r2SCAN+rVV10 gives α-V$_2$Pb$_3$O$_8$ an atomic volume of 14.8 A^3/atom. As measured, V2Pb3O8 (R-3m) has a volume of 16.27 Å³/atom (diffraction). r²SCAN gives RhRbH$_3$ (Pm-3m) an atomic volume of 11.2 A^3/atom. HSE predicts that CuRb$_2$Sb (Cmcm) has an atomic volume of 36.9 A^3/atom. GGA-PBEsol gives BiAsO3 (P41) an atomic volume of 14.3 A^3/atom. r²SCAN predicts that Ru$_2$FeTa (Fm-3m) has an atomic volume of 14.5 A^3/atom. r²SCAN gives ZrMgLi$_2$O$_4$ (I-4m2) an atomic volume of 9.9 A^3/atom. r²SCAN gives Ti$_2$SrBaO$_6$ (R3m) an atomic volume of 12.5 A^3/atom. r2SCAN+rVV10 predicts that Ti2MoCd (Fm-3m) has an atomic volume of 16.7 A^3/atom.